compound & symmetry & case & functional & remark & average volume per atom [Å³/atom] & expt. \\
\hline
orthorhombic GeGa$_2$O$_4$ & Ama2, orthorhombic & -1% (010) biaxial strain & GFN1-xTB (tight binding) & - & 15.4 & - \\
rhombohedral Cd$_2$YSbO$_6$ & R3, rhombohedral & - & DFT-PBEsol & - & 13.1 & - \\
cubic RhNb$_3$ & Fm$\bar{3}$m, cubic & - & vdW-DF3-opt1 & - & 16.5 & RhNb3 (Pm-3n): volume = 16.73 Å³/atom (diffraction) \\
monoclinic C$_3$ClN & P2$_1$/m, monoclinic & - & vdW-DF3-opt1 & - & 16.4 & - \\
cubic perovskite CsHgF3 & Pm-3m & -3.6% biaxial strain in the (111) plane & PET-OMat-S (machine-learned potential) & - & 19.8 & unstrained CsHgF3 (Pm-3m): volume = 19.09 Å³/atom (diffraction) \\
orthorhombic Ru$_2$WNbTa$_2$ & Cmmm, orthorhombic & - & MACE-MPA-0 (machine-learned potential) & - & 16.3 & - \\
trigonal Ti$_2$C & P$\bar{3}$m1, trigonal & - & r²SCAN-L & - & 13.2 & - \\
cubic GaAuZr & F$\bar{4}$3m, cubic & - & DFT-r2SCAN & doubtful: two programs disagree under PBEsol & 20.5 & - \\